Calculated properties

ScTaC2 (R-3m), (11-20) surface, 6.4 Å film by GGA-PBE → surface energy per unit area 3.0 J/m²
GaIn2P2As (P3m1, #156), Pb replacing In (site 4 of 4), 1/12 substitution by PET-OMat-S (machine-learned potential) → substitutional energy 1.3 eV
sodium zinc antimonide (NaZnSb) (P4/nmm, #129), (100) slab, 11.0 Å thick by DFT-LDA → work function φ 3.8 eV
ordered CdTe0.75S0.25 (P-43m, #215) by GGA-PBE → maximum phonon frequency at Γ (simulation cell) 226.7 1/cm
SnBiSbTe4 (R3m) by MS2 (remark: doubtful: the gap is so narrow that the bands may be inverted) → m_e* 0.12 m_0
ZnBeO2(110) surface (I-42d, #122), 9.0 Å thick by PET-MAD-S 1.6 (machine-learned potential) → surface energy per unit area 1.3 J/m²
GeSi4 (C2), neutral Si interstitial, 30-atom cell, Ge-rich by MACE-MPA-0 (machine-learned potential) → E_f 2.8 eV
ordered Ge0.75Si0.25(10-10) surface (P6_3mc, #186), hydrogen-terminated film, 10.3 Å thick by GGA-PBE (remark: doubtful: it includes the strain energy of another functional's geometry) → surface energy referenced to the bulk and molecular H2 0.272 J/m²
ZnCuS2(010) surface (Pmc2_1, #26), 19.5 Å thick by GGA-PBE → density of electronic states g(E) within roughly 0.2 eV on either side of the Fermi level 0.708 states/eV per atom
Si3CGe2 (Cm, #8), neutral interstitial Ge, vs. pure elements, 36 atoms/cell by r²SCAN (remark: doubtful: it includes the strain energy of another functional's geometry) → E_f 2.6 eV
C15 Co2Nb by GGA-PBE → density of electronic states g(E) within roughly 0.4 eV on either side of the Fermi level 1.591 states/eV per atom, spin polarisation in the vicinity of the Fermi level -5.32 %, maximum local spin moment 0.218 μB
trigermanium tetranitride (Ge3N4) (I-43d, #220), S replacing N, 1/16 substitution by GGA-PBE (remark: doubtful: it includes the strain energy of another functional's geometry) → substitutional energy 2.5 eV
Ru2B3 (P6_3/mmc, #194) by GGA-PBEsol → V/N 9 Å3/atom; vs measured: volume = 9.36 Å³/atom (diffraction)
ordered GeTe0.75S0.25 (Pm-3m, #221) by GGA-PBE → heat of formation 0.0 eV per atom
wurtzite InAs (P63mc) by GGA-PBEsol → a 4.298 Å, cell parameter along the c axis 7.064 Å, crystallographic density D_x 5.576 g/cm^3, mean nearest-neighbor separation 2.636 Å, mean As–neighbor distance (4 nearest neighbors) 2.638 Å; vs measured: a = 4.274 Å (wurtzite); InAs (zinc-blende, F-43m): density = 5.668 g/cm³ (X-ray density from lattice constant)
IrPtGe2 (Pmn21), (100) surface, 9.1 Å film by GGA-PBEsol → surface energy per unit area 1.8 J/m²